Computed values

crystal & space group & system & functional & remark & result & expt. \\
\hline
Sn4PtS10 & C2/m & sheet, 1 layer & HSE06+D3(BJ) & doubtful: differences from other cells or methods may come from unequal k-meshes, smearings or other settings & theoretical lowest direct bandgap 2.490 eV & - \\
AgZnGaSe3 & Cm & (010) slab, 8.0 Å film & GGA-PBEsol & - & theoretical lowest direct bandgap 1.516 eV & - \\
TiSnPtS6 & Cm & - & rVV10 & - & theoretical lowest direct bandgap 0.750 eV & - \\
W2Mo3S10 & Cm & - & HISS+SOC & - & theoretical lowest direct bandgap 2.009 eV & Mo0.6W0.4S2 (alloy, P63/mmc): optical gap 1.83 eV (film, 5.2 nm, A exciton peak in optical transmission) \\
FrNbF6 & R-3 & (11-20) slab, 8.1 Å film & TM & - & theoretical lowest direct bandgap 5.678 eV & - \\
Sr2ZnPAs & Cmc2_1 & - & HSE & - & theoretical lowest direct bandgap 1.318 eV; hole conductivity effective mass (directional harmonic mean) 0.347 mₑ & - \\
Cs2HgSnTe4 & I-42m & (100) surface, 13.5 Å film & SG4 & - & theoretical lowest direct bandgap 1.108 eV & - \\
In7GaSe8 & Cm & - & N12 & - & theoretical lowest direct bandgap 0.415 eV & - \\
Rb2AuCuTe2 & - & (100) slab, about 8 Å thick (on the ordered crystal's own axes), with Tl for the outermost Rb & HSE & - & theoretical lowest direct bandgap 0.985 eV & - \\
SrPbSe2 & P4/mmm & - & HSE & - & theoretical lowest direct bandgap 1.299 eV; hole conductivity effective mass (directional harmonic mean) 0.156 mₑ & - \\
Ga5P3As2 & Imm2 & (100) slab, 7.8 Å film & LDA+SOC & - & theoretical lowest direct bandgap 1.094 eV & GaP0.6As0.4 (alloy, F-43m): smallest direct gap 2.16 eV (polycrystal, 1e+17 carriers per cm³, 300 K, electroreflectance) \\
Pt2SSe2Te & P21 & sheet, 2 layers & HSE12+SOC & - & theoretical lowest direct bandgap 2.213 eV & - \\